Calculated properties

tetragonal Zr₂AgSi (zirconium silver silicide) (space group P4/mmm) by OFR2 -> calculated band gap 0.00 eV
tetragonal Fr₂MoOBr₅ (space group I4mm) by DFT-HSE06 -> net magnetic moment 0.11 μB/atom
CoIr3Sb4Te4 (space group R3) by PET-OMat-S (machine-learned potential) (remark: without LO-TO splitting) -> highest zone-center phonon frequency 230 cm-1
monoclinic Ca₄H₆BrCl (space group C2/m), (010) in-plane biaxial strain of -0.75% by DFT-PBEsol -> lowest optical phonon at the zone centre (negative if imaginary) 99.61 cm⁻¹, mean electronic relative permittivity 5.105, long-wavelength refractive index (mean over directions) 2.259
tetragonal Mg-Y-Zr compound Mg₃Y₂Zr (space group P4/mmm) by mBEEF -> volume 25.4 Å³/atom
orthorhombic SnO₂ (stannic oxide) (space group Pnma) by r2SCAN+D3(BJ)-ATM -> calculated band gap 1.82 eV; vs experimental value: SnO2 (rutile, P42/mnm): band gap 3.8 eV (powder, UV-vis-NIR diffuse reflectance)
Ta2NbIr (space group Fm-3m) by RPA@r2SCAN -> formation energy -0.43 eV/atom
trigonal Ba-Sr-Pd-Zn compound BaSrPd₂Zn₂ (space group P3̄m1) by WC (remark: doubtful) -> density of states within about 0.2 eV of the Fermi level 0.457 states/eV per atom